Calculated properties

Q: What does r2SCAN+SOC give for Pd2CuSn [Fm-3m] (at 4 GPa)?
A: The density of states within about 0.2 eV of the Fermi level is 0.355 states/eV per atom, the mean Fermi velocity is 9.860 10⁵ m/s and the enthalpy relative to the P4/mmm structure is -33.76 meV/atom.

Task: estimate the PBEsol+SOC result for HfRu6Sn intermetallic [P4/mmm].
Answer: density of states within about 0.2 eV of the Fermi level 1.346 states/eV per atom

Task: estimate the DFT-r2SCAN result for the uranium copper silicide UCu2Si2 [P4/nmm] ((100)-plane biaxial strain: +1%).
Answer: density of states within about 0.2 eV of the Fermi level 0.679 states/eV per atom, spin polarisation near the Fermi level 53.96 % and largest spin moment on one atom 2.324 μB
Measurements on unstrained UCu2Si2 (I4/mmm) find an ordered moment of 2 μB (for U, neutron powder diffraction).

Q: What does r2SCAN+rVV10 give for the molybdenum chromium indium boride MoCr2InB4 [Pmmm]?
A: The density of states within about 0.2 eV of the Fermi level is 0.484 states/eV per atom.

Q: What does DFT-r2SCAN give for the tantalum vanadium tungsten nitride Ta2VWN4 [P3m1] (-3.6% equibiaxial strain in (0001), other strain components zero)?
A: The density of states within about 0.2 eV of the Fermi level is 0.215 states/eV per atom, the energy relative to the unstrained cell is 76.87 meV/atom and the mean in-plane stress, positive in tension is -36.44 GPa.

Q: What does DFT-r2SCAN give for Co3Sn4 [R-3m] (on the lattice of Rh3Sn4)?
A: The density of states within about 0.2 eV of the Fermi level is 0.401 states/eV per atom, the spin polarisation near the Fermi level is 11.26 % and the largest spin moment on one atom is 1.526 μB.

Task: estimate the DFT-PBEsol result for CuNb intermetallic [Pm-3m].
Answer: density of states within about 0.2 eV of the Fermi level 0.654 states/eV per atom and mean Fermi velocity 4.161 10⁵ m/s

Task: estimate the optB88-vdW result for the uranium chromium carbide UCr4C4 [I4/m].
Answer: density of states within about 0.2 eV of the Fermi level 1.021 states/eV per atom

Task: estimate the DFT-HSE06 result for HfPdRuGa intermetallic [F-43m].
Answer: density of states within about 0.2 eV of the Fermi level 0.552 states/eV per atom, mean Fermi velocity 5.074 10⁵ m/s, elastic constant C11 136.0 GPa, elastic constant C12 218.8 GPa and elastic constant C44 83.23 GPa

Task: estimate the MS1 result for BaLi4Y4 [I4/mmm].
Answer: density of states within about 0.2 eV of the Fermi level 0.998 states/eV per atom

Q: What does DFT-r2SCAN give for TiCu3 [Pm-3m]?
A: The density of states within about 0.2 eV of the Fermi level is 1.201 states/eV per atom, the mean Fermi velocity is 2.682 10⁵ m/s, the spin polarisation near the Fermi level is 41.50 %, the elastic constant C12 is 140.4 GPa, the elastic constant C44 is 56.32 GPa and the largest spin moment on one atom is 0.996 μB.

Q: What does DFT-PBEsol give for the scandium rhodium platinum boride ScRh2PtB [P4/mmm] (using the ScRh2NiB cell parameters)?
A: The density of states within about 0.2 eV of the Fermi level is 0.077 states/eV per atom.

Q: What does DFT-PBEsol give for Ta5W3 intermetallic [P4/mmm] (uniaxial strain ε = -1.6% along [001])?
A: The density of states within about 0.2 eV of the Fermi level is 0.875 states/eV per atom, the energy relative to the unstrained cell is 2.920 meV/atom and the uniaxial stress, positive in tension is -3.546 GPa.

Task: estimate the BLYP result for ScTiMn4 [F-43m] (spins parallel).
Answer: density of states within about 0.2 eV of the Fermi level 1.179 states/eV per atom, spin polarisation near the Fermi level 47.09 % and largest spin moment on one atom 0.665 μB

Task: estimate the DFT-HSE06 result for the tungsten nitride WN [Pnma].
Answer: density of states within about 0.2 eV of the Fermi level 0.250 states/eV per atom

Q: What does DFT-HSE06 give for PtMo2Se4Te2 [P3m1]?
A: The density of states within about 0.2 eV of the Fermi level is 0.223 states/eV per atom.

Task: estimate the SCAN+rVV10 result for NiW intermetallic [Pm-3m] (using the NiMn cell parameters).
Answer: density of states within about 0.2 eV of the Fermi level 1.201 states/eV per atom, mean Fermi velocity 3.537 10⁵ m/s and largest spin moment on one atom 0.009 μB

Task: estimate the DFT-r2SCAN result for SrCoZnGa2 intermetallic [P4/mmm].
Answer: density of states within about 0.2 eV of the Fermi level 0.711 states/eV per atom

Q: What does WC give for the mercury cadmium telluride Hg2CdTe3 [P-3m1]?
A: The density of states within about 0.2 eV of the Fermi level is 0.528 states/eV per atom.

Task: estimate the OFR2 result for Ce2N2Cl5 [Cmmm] (at 1 GPa) (remark: doubtful).
Answer: density of states within about 0.2 eV of the Fermi level 1.148 states/eV per atom

Q: What does rev-vdW-DF2 give for Ta2MoS4Se2 [P-6m2] ((0001)-plane biaxial strain: -1.5%)?
A: The density of states within about 0.2 eV of the Fermi level is 0.587 states/eV per atom, the energy relative to the unstrained cell is 7.195 meV/atom and the mean in-plane stress, positive in tension is -3.696 GPa.

Task: estimate the rev-vdW-DF2 result for PbSiC2 [Pmm2].
Answer: density of states within about 0.2 eV of the Fermi level 0.334 states/eV per atom

Q: What does DFT-r2SCAN give for Ti2ZnGa3 intermetallic [Cmmm] (uniaxial strain ε = -0.5% along [100])?
A: The density of states within about 0.2 eV of the Fermi level is 0.401 states/eV per atom, the energy relative to the unstrained cell is 0.217 meV/atom and the uniaxial stress, positive in tension is -0.902 GPa.

Q: What does MS0 give for the cadmium titanium carbide CdTi2C [R-3m]?
A: The density of states within about 0.2 eV of the Fermi level is 0.481 states/eV per atom and the mean Fermi velocity is 3.705 10⁵ m/s.

Q: What does DFT-PBEsol give for Mo7Cu intermetallic [I4/mmm] (using the V7Cu cell parameters)?
A: The density of states within about 0.2 eV of the Fermi level is 0.788 states/eV per atom.

Task: estimate the revTPSS result for SnSi8C [R3m] (at 3 GPa) (remark: doubtful).
Answer: density of states within about 0.2 eV of the Fermi level 0.151 states/eV per atom

Task: estimate the DFT-r2SCAN result for the manganese iron zirconium germanide MnFeZrGe2 [I-4m2].
Answer: density of states within about 0.2 eV of the Fermi level 0.478 states/eV per atom, spin polarisation near the Fermi level 36.76 % and largest spin moment on one atom 2.916 μB

Q: What does DFT-r2SCAN give for La3Au2Sn4 intermetallic [C2/m]?
A: The density of states within about 0.2 eV of the Fermi level is 0.467 states/eV per atom, the shear modulus (Hill average) is 32.62 GPa, the Young's modulus (Hill average) is 83.99 GPa, the Poisson's ratio (Hill average) is 0.287, the longitudinal speed of sound in a polycrystal is 3.606 km/s and the transverse speed of sound in a polycrystal is 1.969 km/s.

Q: What does MS-B86bl give for the barium lanthanum carbide BaLaC [P4/nmm] (using the BaLaO cell parameters)?
A: The density of states within about 0.2 eV of the Fermi level is 1.032 states/eV per atom.

Task: estimate the DFT-PBEsol result for ordered PbSi0.6Ge0.4 [Cm].
Answer: density of states within about 0.2 eV of the Fermi level 0.288 states/eV per atom

Q: What does PBEsol+SOC give for Co3Ga [Pm-3m] (-2% biaxial strain in the (001) plane)?
A: The density of states within about 0.2 eV of the Fermi level is 1.568 states/eV per atom, the largest spin moment on one atom is 1.389 μB and the largest orbital moment on one atom, in size is 0.083 μB.

Task: estimate the SCAN result for In3Sb2As [I4/mmm].
Answer: density of states within about 0.2 eV of the Fermi level 0.549 states/eV per atom